MACE-MPA-0 (machine-learned potential) predicts that epsilon-Ag3Sn [Pmmn] has a mean atomic volume of 19 Å^3/atom. Measurements on Ag3Sn (Pmmn) find a volume of 18.49 Å³/atom (diffraction). MACE-MPA-0 (machine-learned potential) gives 4H-germanium a mean atomic volume of 23 Å^3/atom. In the lab, Ge (Fd-3m) shows a volume of 22.63 Å³/atom (diffraction). PBE predicts that FeMnTe$_2$ [P$\bar{3}$m1, no. 164] has a mean atomic volume of 20 Å^3/atom. LDA gives Cd6SeSTe4 [Cm] a mean atomic volume of 31 Å^3/atom. PBE gives CuO [P42/mmc] a mean atomic volume of 11 Å^3/atom. When CuO (C2/c) is measured, the volume is 9.85 Å³/atom (diffraction). PBEsol gives ordered Ba$_{0.5}$Sr$_{0.5}$ [Cmmm, no. 65] a mean atomic volume of 54 Å^3/atom. LDA gives Zr$_2$ScC$_3$ [I4/mmm, no. 139] a mean atomic volume of 12 Å^3/atom. PET-OMat-S (machine-learned potential) predicts that gamma-CuTi [P4/nmm, no. 129] has a mean atomic volume of 14 Å^3/atom. Experimentally, CuTi (P4/nmm) has a volume of 14.22 Å³/atom (diffraction). PBE predicts that VInB2O6 [R-3] has a mean atomic volume of 10 Å^3/atom. PBE gives monoclinic potassium trifluorochromate(II) a mean atomic volume of 15 Å^3/atom. In experiments on it, the volume is 14.55 Å³/atom (diffraction). PBE predicts that PbCdHgSn2S5 [I4mm] (remark: doubtful: the cells may differ in a second way, such as a distortion that only some of them made, so their differences needn't come from the stated change) has a mean atomic volume of 24 Å^3/atom. PBEsol predicts that ordered FeSe$_{0.5}$Te$_{0.5}$ [P$\bar{6}$m2, no. 187] has a mean atomic volume of 16 Å^3/atom. PBE predicts that ordered Mg$_{0.5}$Zn$_{0.375}$Hg$_{0.125}$Se$_{0.25}$Te$_{0.75}$ [Cm, no. 8] has a mean atomic volume of 31 Å^3/atom. PBE predicts that PbHfZr$_2$Si$_2$O$_{12}$ [C2, no. 5] has a mean atomic volume of 21 Å^3/atom. LDA gives Zn$_3$CoMnBe$_3$ [P$\bar{4}$m2, no. 115] a mean atomic volume of 10 Å^3/atom. PET-OMat-S (machine-learned potential) gives W$_2$Ti [C2/m, no. 12] a mean atomic volume of 16 Å^3/atom. LDA predicts that ordered In$_{0.75}$Ga$_{0.25}$Te [I422, no. 97] has a mean atomic volume of 29 Å^3/atom. PBEsol predicts that ordered Mg$_{0.6}$Zn$_{0.4}$O [I4/mmm, no. 139] has a mean atomic volume of 10 Å^3/atom. r²SCAN gives ordered Sn$_{0.5}$Si$_{0.5}$O$_2$ [I4$_1$md, no. 109] a mean atomic volume of 10 Å^3/atom. MEAM (force field) gives CuCo$_3$ [Pm$\bar{3}$m, no. 221] a mean atomic volume of 11 Å^3/atom. PBEsol predicts that NiCoSi$_2$ [Pmm2, no. 25] has a mean atomic volume of 11 Å^3/atom. PET-OMat-S (machine-learned potential) predicts that B2 FeCo has a mean atomic volume of 11 Å^3/atom. Experiment gives it a volume of 11.66 Å³/atom (diffraction). MACE-MPA-0+D3(BJ) (machine-learned potential) gives Mg$_2$GeO$_4$ (magnesium orthogermanate) [I$\bar{4}$2d, no. 122] a mean atomic volume of 12 Å^3/atom. Experiment gives Mg2GeO4 (Fd-3m) a volume of 10.01 Å³/atom (diffraction). PBE+D3(BJ) gives 1T-stannic selenide a mean atomic volume of 25 Å^3/atom. In experiments on it, the volume is 25.73 Å³/atom (diffraction). LDA gives KN$_3$ (potassium azide) [C2/m, no. 12] a mean atomic volume of 18 Å^3/atom. Measurements on KN3 (I4/mcm) find a volume of 16.62 Å³/atom (diffraction). MACE-MPA-0 (machine-learned potential) predicts that ordered GaP$_{0.4}$As$_{0.6}$ [R3m, no. 160] has a mean atomic volume of 22 Å^3/atom. BLYP+D4 gives Bi$_2$SrO$_6$ [P$\bar{3}$1m, no. 162] a mean atomic volume of 16 Å^3/atom. Experimentally, it has a volume of 15.77 Å³/atom (diffraction). PBE+D3(BJ) gives SnZrS$_2$Se$_2$ [Cm, no. 8] a mean atomic volume of 24 Å^3/atom. PET-OMAD-S (machine-learned potential) gives α-tin monotelluride a mean atomic volume of 31 Å^3/atom. In experiments on SnTe (Fm-3m), the volume is 31.11 Å³/atom (diffraction). Stillinger-Weber (force field) predicts that Cd2STe [P3m1] has a mean atomic volume of 29 Å^3/atom. SevenNet-l3i5 (machine-learned potential) gives RhPt [R-3m] a mean atomic volume of 15 Å^3/atom. MACE-MPA-0+D3(BJ) (machine-learned potential) predicts that wurtzite AlN [P63mc] has a mean atomic volume of 10 Å^3/atom. Measurements on it find a volume of 10.43 Å³/atom (diffraction).